Computed values

compound	space group	method	remark	total magnetic moment per atom [μ_B/atom]	expt.
CaIrO3	Cmcm	SCAN	in its own antiferromagnetic order	0.00	saturation moment per atom = 0.008 μB (polycrystal, 5 K, SQUID magnetometry)
B1 GdN	-	r2SCANh	-	3.50	saturation moment per atom = 3.5 μB
BiCu3O2(SeO3)2Cl	Pmmn	r2SCAN+rVV10	-	0.20	-
orthorhombic Ruddlesden–Popper La4Ni3O10	Cmce	optB86b-vdW	in its own antiferromagnetic order	0.00	-
V2CAs	P6_3/mmc	OFR2	-	0.00	-
full-Heusler Pd2TiSn	-	BEEF-vdW	-	0.00	-
Fe2Mo3O8	P6_3mc	r2SCANh	in its own antiferromagnetic order	0.00	-
rock-salt EuS	-	revPBE+D3	-	3.48	saturation moment per atom = 3.44 μB (NaCl type, 0 K)